* PdCuAl₂ intermetallic [#123]: PET-OMAD-S (machine-learned potential) Hill shear modulus 38.29 GPa, Young's modulus (Voigt–Reuss–Hill average) 105.0 GPa, C11 217.2 GPa, C12 64.03 GPa, C13 130.5 GPa, C33 142.7 GPa
* Pb3S2Se [P-3m1]: r2SCAN Hill shear modulus 31.24 GPa, Young's modulus (Voigt–Reuss–Hill average) 79.00 GPa, C11 95.32 GPa, C12 29.79 GPa, C13 42.63 GPa
* C40 chromium disilicide [#180]: PBEsol Hill shear modulus 167.2 GPa, Young's modulus (Voigt–Reuss–Hill average) 396.9 GPa, C11 434.6 GPa, C12 73.65 GPa, C13 111.9 GPa [observed: shear modulus = 147 GPa, Young's modulus = 354.6 GPa, C11 = 372.2 GPa (single crystal), C12 = 45.3 GPa (single crystal), C13 = 82.6 GPa (single crystal)]
* NiPtBi₂ intermetallic [#164]: SevenNet-0 (machine-learned potential) Hill shear modulus 22.70 GPa, Young's modulus (Voigt–Reuss–Hill average) 63.60 GPa, C11 136.1 GPa, C12 98.58 GPa, C13 85.85 GPa, C33 148.8 GPa
* CuIn3P2Se2 [P-4m2]: PBEsol Hill shear modulus 26.31 GPa, Young's modulus (Voigt–Reuss–Hill average) 69.37 GPa, C11 106.2 GPa, C12 32.59 GPa, C13 52.44 GPa, C33 85.02 GPa
* Sc2Te2S [R-3m]: HSE06+D3(BJ) Hill shear modulus 33.84 GPa, Young's modulus (Voigt–Reuss–Hill average) 80.24 GPa, C11 103.6 GPa, C12 20.41 GPa, C13 16.73 GPa, C33 73.36 GPa
* ScAsS₄ [#2]: MACE-MPA-0+D3(BJ) (machine-learned potential) Hill shear modulus 15.38 GPa, Young's modulus (Voigt–Reuss–Hill average) 39.38 GPa, Γ-point frequency of the computational cell's topmost phonon branch 406.2 1/cm, Poisson's ratio νH in the Hill approximation 0.281
* Cd₂ZnSeTe₂ [#156]: PET-OMAD-S (machine-learned potential) Hill shear modulus 16.62 GPa, Young's modulus (Voigt–Reuss–Hill average) 44.36 GPa, C11 67.06 GPa, C12 31.65 GPa, C13 30.92 GPa, C33 83.70 GPa
* magnesium copper nitride MgCuN [#131]: PBEsol Hill shear modulus 59.81 GPa, Young's modulus (Voigt–Reuss–Hill average) 154.5 GPa, C11 355.4 GPa, C12 75.85 GPa, C13 44.42 GPa, C33 160.5 GPa
* SrAl₂Bi₂ intermetallic [#194]: PBEsol Hill shear modulus 23.11 GPa, Young's modulus (Voigt–Reuss–Hill average) 58.29 GPa, C11 74.75 GPa, C12 28.55 GPa, C13 23.86 GPa, C33 65.38 GPa
* LT-PtTiGe: PET-OMAD-S (machine-learned potential) Hill shear modulus 58.20 GPa, Young's modulus (Voigt–Reuss–Hill average) 155.2 GPa, C11 205.9 GPa, C12 130.0 GPa, C44 77.54 GPa, Poisson's ratio νH in the Hill approximation 0.334
* Rb₂SCl₄IBr [#107]: PBEsol Hill shear modulus 6.26 GPa, Young's modulus (Voigt–Reuss–Hill average) 16.26 GPa, Poisson's ratio νH in the Hill approximation 0.299, longitudinal wave speed cL in a polycrystal 2.507 km/s, polycrystalline shear wave velocity 1.343 km/s
* molybdenum gallium antimonide MoGaSb [#107]: PET-OMAD-S (machine-learned potential) Hill shear modulus 107.1 GPa, Young's modulus (Voigt–Reuss–Hill average) 258.7 GPa, C11 254.5 GPa, C12 98.66 GPa, C13 80.59 GPa, C33 301.5 GPa
* CdHg₄Se₂Te₃ [#44]: SOGGA Hill shear modulus 13.91 GPa, Young's modulus (Voigt–Reuss–Hill average) 37.97 GPa, Poisson's ratio νH in the Hill approximation 0.365, longitudinal wave speed cL in a polycrystal 2.934 km/s, polycrystalline shear wave velocity 1.351 km/s, θD from the mean sound velocity 143.2 K
* aluminum thallium antimonide AlTlSb₂ [#122]: LDA Hill shear modulus 24.15 GPa, Young's modulus (Voigt–Reuss–Hill average) 61.86 GPa, C11 68.61 GPa, C12 35.71 GPa, C13 36.38 GPa, C33 69.21 GPa
* calcium tin telluride CaSnTe₂ [#123]: PBEsol Hill shear modulus 24.64 GPa, Young's modulus (Voigt–Reuss–Hill average) 62.35 GPa, C11 78.32 GPa, C12 43.51 GPa, C13 9.90 GPa